| formula | symmetry | case | theory | remark | result | observed |
|---|---|---|---|---|---|---|
| CdMg2Se3 | P-3m1 | - | DFT (PBE) | - | frequency of the lowest Γ-point optical mode (negative values denote imaginary frequencies) 59.94 cm-1 | - |
| PdNiSi2 | Pmc21 | - | DFT (PBE) | - | volume per atom 14 Å^3/atom | - |
| ZnSnS3 | R3c | - | revPBE+D3 | doubtful: it includes the strain energy of another functional's geometry | relative energy vs. the P3m1 polymorph 4.48 meV/atom | - |
| RuNi3Si4 | Pm | - | r2SCAN meta-GGA | - | ΔEf -0.5 eV/atom | - |
| NbMoSSe3 | P3m1 | under biaxial strain of +1% in the (0001) plane | rev-vdW-DF2 | - | N(E) within ~0.2 eV of EF 0.472 states/eV per atom; total energy per atom referenced to zero strain 2.455 meV/atom; direction-averaged in-plane stress σip (positive for tension) 2.024 GPa | - |
| MnVO4 | Cmmm | - | SevenNet-0 (machine-learned potential) | - | frequency of the lowest Γ-point optical mode (negative values denote imaginary frequencies) -200.3 cm-1 | - |
| SnGeSe2 | - | sheet | DFT (PBEsol) | doubtful: the k-points may have missed a band edge, or a crossing of bands | VBM depth below vacuum 4.8 eV | - |
| Zr3HfO8 | Amm2 | - | DFT (PBEsol) | - | electron effective mass m* 0.79 mₑ | - |
| Ag5AuSn2 | Pmm2 | - | r2SCAN meta-GGA | - | volume per atom 19 Å^3/atom | - |
| WMo3N2 | Cm | under biaxial strain of -4.5% in the (001) plane | r2SCAN meta-GGA | - | longest Mo–X distance (X = first-shell neighbor) 2.195 angstrom; relative change in the (001) interplanar spacing 6.201 % | - |
| InGaSc2N4 | R3m | under biaxial strain of -3% in the (0001) plane | DFT (PBE) | - | directional harmonic mean hole mass ⟨1/mh*⟩⁻¹ 0.565 mₑ; total energy per atom referenced to zero strain 23.72 meV/atom; direction-averaged in-plane stress σip (positive for tension) -9.068 GPa | - |
| Co3Au3Sn2 | R3m | at 6 GPa | LAK | doubtful | volume per atom 18 Å^3/atom | - |
| NiH | Fm-3m | - | MACE-MPA-0 (machine-learned potential) | - | volume per atom 6 Å^3/atom | - |
| SiGe | P3m1 | - | rVV10 | without LO-TO splitting | top zone-centre optical mode 459 cm-1 | Si0.5Ge0.5 (diamond-type random alloy, Fd-3m): highest zone-centre phonon 490 cm⁻¹ (film, 300 K, Raman scattering) |
| InGa5N6 | Cm | under biaxial strain of +4.5% in the (001) plane | GFN1-xTB (tight binding) | - | total energy per atom referenced to zero strain 25.55 meV/atom; direction-averaged in-plane stress σip (positive for tension) 6.375 GPa | - |
| BaMg2PAs | P4mm | - | DFT (PBE) | - | volume per atom 29 Å^3/atom | - |
| Mo3CB2 | Amm2 | - | r2SCAN+SOC | doubtful: it includes the strain energy of another functional's geometry | ΔEf -0.1 eV/atom | - |
| RbLiGe2Cl6 | P4/mmm | under an applied pressure of 3 GPa | DFT (PBE) | - | volume per atom 26 Å^3/atom | - |
| MoNbS4 | P-6m2 | under biaxial strain of +2.4% in the (0001) plane | PBE+D3(BJ) | - | relative change in the (0001) interplanar spacing -0.531 % | - |
| Sc2GaAlO6 | Cm | - | optB88-vdW | - | electron effective mass m* 0.64 mₑ | - |
| FePt3 | P4/mmm | under biaxial strain of +0.5% in the (001) plane | DFT (PBEsol) | - | length of lattice vector a 3.885 angstrom; length of lattice vector c 3.802 angstrom; crystal density 18.55 g/cm³; average nearest-neighbour interatomic distance 2.718 angstrom; minimum first-shell distance around Fe 2.718 angstrom; longest Fe–X distance (X = first-shell neighbor) 2.747 angstrom | unstrained FePt3 (isoferroplatinum, Pm-3m): density 18.41 g/cm³ (calculated from X-ray cell) |
| Ba2SrTi3O9 | Cmmm | -2.25% uniaxial strain along [001], other dimensions held | DFT (PBE) | - | average nearest-neighbour interatomic distance 2.136 angstrom; minimum first-shell distance around Ti 1.952 angstrom; longest Ti–X distance (X = first-shell neighbor) 2.018 angstrom | - |
| WMoC2 | P63/mmc | +1.5% biaxial strain in the (0001) plane | PET-OMat-S (machine-learned potential) | - | total energy per atom referenced to zero strain 10.11 meV/atom; direction-averaged in-plane stress σip (positive for tension) 9.936 GPa | - |
| FePtNi6 | P4/mmm | shear strain of +2.25% between the [100] and [001] directions | DFT (PBE) | - | magnetic moment per atom 0.9 μB/atom | - |
| Li2CuAlN2 | Pmn21 | - | revPBE | - | N(E) within ~0.4 eV of EF 0.034 states/eV per atom | - |
| As2O2ClBr | - | sheet | DFT (PBEsol) | - | average nearest-neighbour interatomic distance 2.097 angstrom; thickness d from the bottommost to the topmost atom 5.448 angstrom; length of lattice vector a 3.460 angstrom; unit-cell parameter b 8.099 angstrom; mean As-site bond distance (CN = 4) 2.174 angstrom | - |
| MoNiSi | F-43m | - | SevenNet-0 (machine-learned potential) | - | volume per atom 14 Å^3/atom | - |
| cubic perovskite KBiO3 | Pm-3m | under an applied pressure of 2 GPa | LAK | - | electronic DOS g(EF) 0.366 states/eV per atom | - |
| ScLiSn | F-43m | - | DFT (PBEsol) | without LO-TO splitting | top zone-centre optical mode 463 cm-1 | - |
| MoWS6 | P4mm | - | PET-OMAD-S (machine-learned potential) | doubtful: it relaxed to a cell whose proportions differ from the given one's by over 8%; without LO-TO splitting | top zone-centre optical mode 529 cm-1 | - |
| MnPtTe2 | P-3m1 | +1.5% strain along [11-20], no Poisson relaxation | MACE-MPA-0 (machine-learned potential) | - | total energy per atom referenced to zero strain 1.122 meV/atom; uniaxial stress (tension positive) 1.047 GPa | - |
| TiMoRh3Co3 | P4mm | under biaxial strain of +1.6% in the (001) plane | DFT (PBEsol) | - | relative change in the (001) interplanar spacing -1.537 % | - |